Eu2ZnP2 (Cmc21): theory against experiment

Volume. Calculations give 23.47 Å³/atom with DFT (r2SCAN) and 24.62 Å³/atom with PBE+U. In the lab it is 24.29 Å³/atom (200 K, diffraction).